Computed values

According to GGA-PBEsol, BaMgAl in I4/mmm (-1% uniaxial strain along [110]) has a mean atomic volume of 30.6 Å^3/atom.

According to PET-OMAD-S (machine-learned potential), TaGe2 in P4/nmm has a mean atomic volume of 16.6 Å^3/atom. As measured, TaGe2 (P6222) has a volume of 15.79 Å³/atom (diffraction).

According to r²SCAN, Mg2Pd3Sn2 in R3m has a mean atomic volume of 18.4 Å^3/atom.

According to r2SCAN+D3(BJ)-ATM, LaSe2 in Immm (+2.25% (010) biaxial strain) has a mean atomic volume of 30.2 Å^3/atom.

According to HSE06+D3(BJ), InGa3Se4I4 in P1 has a mean atomic volume of 30.6 Å^3/atom.

According to PET-MAD-S 1.6 (machine-learned potential), K2N2Cl in C2/m has a mean atomic volume of 23.7 Å^3/atom.

At the PET-MAD-S 1.6 (machine-learned potential) level, KTaO3 in Pm-3m (+0.75% biaxial strain in the (110) plane) shows a mean atomic volume of 12.9 Å^3/atom. Experiment gives unstrained KTaO3 (Pm-3m) a volume of 12.69 Å³/atom (298 K, diffraction).

At the BLYP level, Cs2BaSrBi2 in P-4m2 shows a mean atomic volume of 57.3 Å^3/atom.

According to GGA-PBEsol, Sc4In2AlN7 in R3m has a mean atomic volume of 11.2 Å^3/atom.

According to GGA-PBEsol, Rh7Pt in Fm-3m has a mean atomic volume of 13.7 Å^3/atom.

According to r²SCAN, Ti3Mo2Pt in P4/mmm (at 4 GPa) has a mean atomic volume of 15.3 Å^3/atom.

At the GGA-PBEsol level, Ag2SiO3 in P2_1/c shows a mean atomic volume of 13.6 Å^3/atom. Experiment gives Ag2SiO3 (P212121) a volume of 13.35 Å³/atom (diffraction).

According to r2SCAN+SOC, In2AlGaSbAs3 in Cm has a mean atomic volume of 27.1 Å^3/atom.

At the LDA level, InGaN2 in P-4m2 shows a mean atomic volume of 13.1 Å^3/atom.

According to SevenNet-l3i5 (machine-learned potential), MnNbAl in P6_3/mmc has a mean atomic volume of 15.2 Å^3/atom.

According to rVV10, WHfMo2S8 in P-6m2 has a mean atomic volume of 19.5 Å^3/atom.

At the SG4 level, Sn5Ge4Si in Imm2 (2 GPa) shows a mean atomic volume of 27.0 Å^3/atom.

According to HSE, 2H-SiGe has a mean atomic volume of 21.4 Å^3/atom.

At the PET-OMAD-S (machine-learned potential) level, Zr5VC2N4 in P-6m2 shows a mean atomic volume of 11.5 Å^3/atom.

At the GGA-PBEsol level, Cs2Na3LiF6 in C2 shows a mean atomic volume of 16.3 Å^3/atom.

According to MACE-MPA-0 (machine-learned potential), PbCdSe2 in R3m has a mean atomic volume of 34.9 Å^3/atom.

According to GGA-PBEsol, Ac4Se3SCl4 in P-43m has a mean atomic volume of 29.7 Å^3/atom.

According to OFR2, Pt2CuAl in P4/mmm has a mean atomic volume of 13.6 Å^3/atom.

According to SCAN, Al5P3Sb2 in I-4m2 has a mean atomic volume of 23.7 Å^3/atom.